{"compound": "LaLuO₃", "space_group": "R3̄", "method": "DD-RSH-CAM", "theoretical minimum direct band gap [eV]": 7.132, "experiment": "LaLuO3 (Pnma): optical gap 5.6 eV (at an unstated temperature, on a single crystal)"}
{"compound": "BaZrO₃", "space_group": "I4/mcm", "system": "shear strain of +3% between the [110] and [001] directions", "method": "r²SCAN", "strain energy [meV per atom]": 3.709, "stress in shear [GPa]": 2.679}
{"compound": "Ba₂Lu₂O₅", "space_group": "Ima2", "method": "GGA-PBEsol", "G_Hill [GPa]": 46.66, "Young's modulus E in the Hill approximation [GPa]": 120.7, "VRH Poisson's ratio": 0.294, "longitudinal sound velocity v_l (polycrystalline) [km/s]": 4.624, "transverse wave speed c_T in a polycrystalline solid [km/s]": 2.500, "Debye temperature (elastic) [K]": 320.5}
{"compound": "ordered Ga₀.₅Al₀.₅N", "space_group": "P4̄m2", "system": "under biaxial strain of +1.6% in the (001) plane, other dimensions fixed", "method": "mBJ", "theoretical electronic band gap [eV]": 3.63}
{"compound": "KRbZnSnTe₄", "space_group": "I222", "method": "HSE", "remark": "doubtful: it includes the strain energy of another functional's geometry", "E_mix (ref. Rb₂ZnSnTe₄ and K₂ZnSnTe₄, both I4̄2m) [meV per atom]": 1.990}
{"compound": "ordered Ta₀.₅Nb₀.₅As₂", "space_group": "Cm", "system": "-3% [001] uniaxial strain", "method": "GAM", "remark": "without LO-TO splitting", "top zone-centre optical mode [cm^-1]": 289}
{"compound": "CsBiF₄", "space_group": "P4/mmm", "method": "GGA-PBEsol", "average volume per atom [Å³ per atom]": 18.6}
{"compound": "BaZnO₂", "space_group": "Cmcm", "system": "(001)-plane biaxial strain: -0.5%", "method": "TASK", "theoretical minimum direct band gap [eV]": 3.832}